Simulation summary

Ba2AuInO4 in P4/mmm by hybrid DFT (HSE06) => computed energy band gap 2.7 eV
tetragonal Ca₃SnTe₄ in No. 123 by r²SCAN+rVV10 => net magnetization 0.0 Bohr magnetons per atom
monoclinic Ag₂HgGeTe₃S in No. 8, silver-site nickel by the study of a defect (r²SCAN+rVV10, against HSE06's band edges) => ΔE_f of the defect at midgap under optimal growth conditions for its formation 0.81 eV
kyawthuite (bismuth antimonate) in No. 15 by hybrid DFT (HSE06) => computed minimum direct energy gap 4.39 eV, calculated density 8.25 g/cc, energy above the convex hull of competing phases -67 meV/atom
orthorhombic TeSeO₄ in No. 46, (101̄) surface plane by DFT (r2SCAN) => surface energy σ 0.4 J m-2
Au10In3 in P63/m by DFT (r2SCAN) => atomic volume 18 Å^3/atom [experimental value: volume = 17.71 Å³/atom (diffraction)]
Mg2Ir5AlB2 in P4/mbm, (110) surface by DFT (r2SCAN) => CO adsorption energy (r2SCAN) -2.34 eV
monoclinic Sr₂Pd₆As in No. 12 by DFT (r2SCAN) => net magnetization 0.0 Bohr magnetons per atom
trigonal Sc₂HfN₃ in No. 164, (112̄2) surface plane by the study of adsorption in HSE06+D4 (starting from r²SCAN's structures) => ΔE_H* (HSE06+D4) -1.58 eV, ΔE_S* (HSE06+D4) -4.20 eV, HSE06+D4 adsorption energy difference (H minus S) 2.62 eV
monoclinic Ga₂₄SnSi₅O₄₈ in No. 10 by r²SCANh => enthalpy of formation -2.2 eV atom⁻¹
rhombohedral Ti₅CN₄ in No. 166 by r²SCAN+rVV10 => enthalpy of formation -1.8 eV atom⁻¹
Ta2PtSe7 in C2/m, (401) surface by r²SCAN+rVV10 => surface energy σ 0.2 J m-2
monoclinic Mg₂TeO₅ in No. 15, (100) surface plane by r²SCAN+rVV10 => valence band maximum below the vacuum level 7.0 eV
tetragonal ZnAl₂GeN₄ in No. 121, zinc-site manganese by the study of a defect in HSE06 (with r²SCAN's lattice and size correction) => E_C − E_D (HSE06) 3.41 eV, distance of the deepest charge transition level from the closer band edge, calculated with HSE06 0.84 eV
delafossite AgCoO2 in R-3m, no spin by DFT (r2SCAN) => calculated density 7.59 g/cc, crystal binding energy relative to isolated atoms 4.32 eV atom⁻¹
trigonal BaPdTeO₆ in No. 149 by hybrid DFT (HSE06) => computed minimum direct energy gap 3.32 eV